{"compound": "HfMo3N4", "space_group": "Pm-3m, #221", "method": "DFT (LDA)", "remark": "doubtful: it includes the strain energy of another functional's geometry", "formation energy [eV per atom]": -0.9}
{"compound": "rock-salt ScSe", "space_group": "Fm-3m", "method": "DFT-PBEsol", "density of states within about 0.2 eV of the Fermi level [states/eV per atom]": 0.593, "mean Fermi velocity [10⁵ m/s]": 6.675}
{"compound": "PbHg2MgTe2S2", "space_group": "C2, #5", "method": "DFT-r2SCAN", "mean electronic relative permittivity": 8.062, "long-wavelength refractive index (mean over directions)": 2.839}
{"compound": "ScNiCuZn", "space_group": "F-43m, #216", "method": "r²SCAN-L", "density of states within about 0.2 eV of the Fermi level [states/eV per atom]": 0.585, "mean Fermi velocity [10⁵ m/s]": 5.266}
{"compound": "Ce4Mn4SiGe3", "space_group": "I4mm", "system": "at 20 GPa", "method": "MACE-MPA-0 (machine-learned potential)", "lowest optical phonon at the zone centre (negative if imaginary) [cm⁻¹]": 54.52}
{"compound": "Ti6AgGa", "space_group": "P-6m2", "method": "DFT-PBEsol", "elastic constant C44 [GPa]": 42.88, "Poisson's ratio (Hill average)": 0.344, "longitudinal speed of sound in a polycrystal [km/s]": 5.565, "transverse speed of sound in a polycrystal [km/s]": 2.713, "elastic Debye temperature [K]": 359.0}
{"compound": "SrMg2Sn2", "space_group": "I4/mmm, #139", "system": "-1.2% uniaxial strain along [110]", "method": "DFT-r2SCAN", "lattice constant a [Å]": 4.753, "lattice constant c [Å]": 12.41, "density [g/cm³]": 4.428, "mean distance to the nearest neighbour [Å]": 3.039, "shortest distance from Sr to its first shell of neighbours [Å]": 3.630, "longest distance from Sr to its first shell of neighbours [Å]": 3.908}
{"compound": "ZrTaRu", "space_group": "I4mm, #107", "method": "DFT-HSE06", "remark": "doubtful: it includes the strain energy of another functional's geometry", "formation energy [eV per atom]": -0.5}
{"compound": "Li2CrOCl5", "space_group": "Cm, #8", "method": "DFT-PBEsol", "shear modulus (Hill average) [GPa]": 6.51, "Young's modulus (Hill average) [GPa]": 17.43, "largest spin moment on one atom [μB]": 0.792, "Poisson's ratio (Hill average)": 0.338, "longitudinal speed of sound in a polycrystal [km/s]": 3.482, "transverse speed of sound in a polycrystal [km/s]": 1.724}
{"compound": "YAsO3", "space_group": "R3m, #160", "method": "DFT-HSE06", "calculated band gap [eV]": 5.6}
{"compound": "Zr6MnIn2", "space_group": "P-62m, #189", "method": "OFR2", "remark": "doubtful: it includes the strain energy of another functional's geometry", "formation energy [eV per atom]": -0.2}
{"compound": "Co2RhNi3Sc6", "space_group": "Immm, #71", "method": "DFT-PBEsol", "lowest optical phonon at the zone centre (negative if imaginary) [cm⁻¹]": 96.99}
{"compound": "La2Zr2O7", "space_group": "C2/m, #12", "expt.": "La2Zr2O7 (Fd-3m): bulk modulus = 168 GPa (powder, synchrotron XRD in a diamond anvil cell)", "method": "DFT-r2SCAN", "bulk modulus [GPa]": 99}
{"compound": "NaTl2TaO4", "space_group": "Cm, #8", "method": "DFT-HSE06", "calculated band gap [eV]": 3.8}
{"compound": "CV2", "space_group": "P-3m1", "system": "-2.4% uniaxial strain along [11-20]", "method": "GFN1-xTB (tight binding)", "remark": "without LO-TO splitting", "highest zone-center phonon frequency [cm⁻¹]": 447}
{"compound": "scheelite-type YVO4", "space_group": "I4_1/a, #88", "method": "PET-OMat-S (machine-learned potential)", "energy relative to the I41/amd structure [meV/atom]": 37.33}